Computed values

formula	space group	case	theory	remark	net moment [μB per atom]	experiment
Li2BaCrO4	I-42m	on the lattice of Li2SrCrO4	AM05+U	-	0.25	-
Ta2FeCu	P4/mmm	on the lattice of Hf2FeCu	PBEsol+SOC	-	0.27	-
NiTiO3 (nickel titanium oxide)	R32, #155	-	mBEEF	not the ground state	0.40	NiTiO3 (R-3): saturation moment per atom = 0.446 μB (in a saturating field, 1.5 K, pulsed-field magnetisation)
CuSnZn2O4 (copper tin zinc oxide)	Pmm2, #25	-	DFT (PBEsol)	-	0.12	-